N1 Nb1 Ti1 (space group P4/mmm); GGA-PBEsol; enthalpy of formation -1.18 eV/atom
Al2 Li1 Nb1 O10 Ti2 (space group Amm2); r²SCAN; enthalpy of formation -3.11 eV/atom
Cs3RbPb2Si2 (space group I-4c2); r²SCAN; enthalpy of formation -0.25 eV/atom
As2 I12 Mg3 (space group P2); HSE; enthalpy of formation -0.71 eV/atom
wurtzite BeTe; r2SCAN+rVV10; enthalpy of formation -0.45 eV/atom
LiPo4Te3 (space group Pm-3m); r2SCAN+rVV10; enthalpy of formation -0.20 eV/atom
Cu2 Sc2 Si3 (space group Cmcm); r²SCAN; enthalpy of formation -0.63 eV/atom
Sm2 Te3 (space group Pnma); HSE06+D3; enthalpy of formation -1.77 eV/atom
Hf4V3C3Cl7F (space group P3m1); r²SCAN; enthalpy of formation -1.62 eV/atom
Magnéli phase Ti6O11; r2SCAN+U; enthalpy of formation -3.26 eV/atom [observed: formation enthalpy -5248.1 kJ/mol (298 K)]
macedonite (PbTiO3); r²SCAN; enthalpy of formation -2.55 eV/atom [observed: formation enthalpy -1191 kJ/mol (single crystal, 298 K, Knudsen effusion mass spectrometry with DSC heat capacities)]
Ba4GaAl5WO16 (space group I-4m2); r²SCAN; enthalpy of formation -3.10 eV/atom
Cu1 In1 S5 Zn3 (space group P1); r²SCAN; enthalpy of formation -0.83 eV/atom
Zn3Al (space group P4/mmm); r²SCAN; enthalpy of formation 0.04 eV/atom
O4 Si1 Sn1 (space group I41/amd); r²SCAN; enthalpy of formation -2.30 eV/atom
Ba12 Hf6 O36 Ti1 Zr5 (space group P4/mmm); r²SCAN; enthalpy of formation -3.61 eV/atom